Calculated properties

At the optB88-vdW level, bcc Ba shows an average volume per atom of 61.8 Å3/atom. In the lab, it shows a volume of 63.44 Å³/atom (300 K, diffraction).

According to RPBE, ZnCdS2 (P-4m2, no. 115) has an average volume per atom of 23.8 Å3/atom.

According to LDA, Hg3CdS4 (P-43m, no. 215) has an average volume per atom of 24.5 Å3/atom.

According to PET-OMAD-S (machine-learned potential), zinc-blende CdS (biaxially strained by -1.2% in the (001) plane) has an average volume per atom of 24.6 Å3/atom. As measured, unstrained CdS (F-43m) has a volume of 24.81 Å³/atom (diffraction).